When wurtzite cadmium monosulfide (space group P6$_{3}$mc, no. 186) is calculated with LDA, the volume is 24.0 Å³ per atom. In experiments on it, the volume is 25.12 Å³/atom (diffraction).
When cubic SnPb$_{3}$Se$_{4}$ (space group Pm$\bar{3}$m, no. 221) is calculated with PBEsol, the volume is 27.8 Å³ per atom.
We ran MEAM (force field) on CoPd (space group Pm-3m) and found that its volume is 13.2 Å³ per atom.
We ran PBE on monoclinic Tl$_{2}$Ga$_{2}$S$_{3}$Se (space group Pm, no. 6) and found that its volume is 25.3 Å³ per atom.
We ran PBEsol on spinel CdIn2O4 (space group Fd-3m) (-1.5% biaxial strain in the (001) plane) and found that its volume is 13.7 Å³ per atom. When unstrained CdIn2O4 (Fd-3m) is measured, the volume is 13.75 Å³/atom (diffraction).
When cubic Li$_{3}$Ag (space group Fm$\bar{3}$m, no. 225) is calculated with r2SCAN+D4, the volume is 16.4 Å³ per atom.
When cubic Mg$_{4}$PbSiO$_{8}$ (space group F$\bar{4}$3m, no. 216) is calculated with PET-OMat-S (machine-learned potential), the volume is 11.1 Å³ per atom.
We ran PBEsol on orthorhombic AlTaNbMo$_{3}$ (space group Cmm2, no. 35) and found that its volume is 16.0 Å³ per atom.
When trigonal Hg$_{2}$SSe (space group P3m1, no. 156) ((0001)-plane biaxial strain: -1%) is calculated with LDA, the volume is 26.0 Å³ per atom.
We ran PBE+U on tetragonal Sr$_{2}$TiPbO$_{6}$ (space group I4/m, no. 87) and found that its volume is 14.0 Å³ per atom.
We ran GFN1-xTB (tight binding) on trigonal Ga$_{3}$PAs$_{2}$ (space group P3m1, no. 156) (uniaxial strain ε = -2% along [1$\bar{1}$00]) and found that its volume is 23.2 Å³ per atom.
We ran PET-MAD-S 1.6 (machine-learned potential) on rhombohedral Zr$_{5}$Al$_{2}$C$_{3}$ (space group R$\bar{3}$m, no. 166) ((0001)-plane biaxial strain: +1%) and found that its volume is 16.8 Å³ per atom.
We ran PBE+D3(BJ) on trigonal TiSn$_{3}$S$_{7}$Se (space group P3m1, no. 156) (uniaxial strain ε = -2.4% along [1$\bar{1}$00]) and found that its volume is 21.8 Å³ per atom.
When beta-trisilicon tetranitride (space group P6$_{3}$/m, no. 176) (uniaxial strain ε = +3.6% along [1$\bar{1}$00]) is calculated with PBEsol, the volume is 10.7 Å³ per atom. Experimentally, unstrained Si3N4 (P63/m) has a volume of 10.40 Å³/atom (295 K, diffraction).
When orthorhombic LuY$_{2}$Ni$_{2}$ (space group Pnnm, no. 58) is calculated with PBE, the volume is 22.0 Å³ per atom.
We ran PBE on monoclinic InGa$_{3}$Al$_{2}$N$_{6}$ (space group Cm, no. 8) ((001)-plane biaxial strain: +1.5%) and found that its volume is 12.3 Å³ per atom.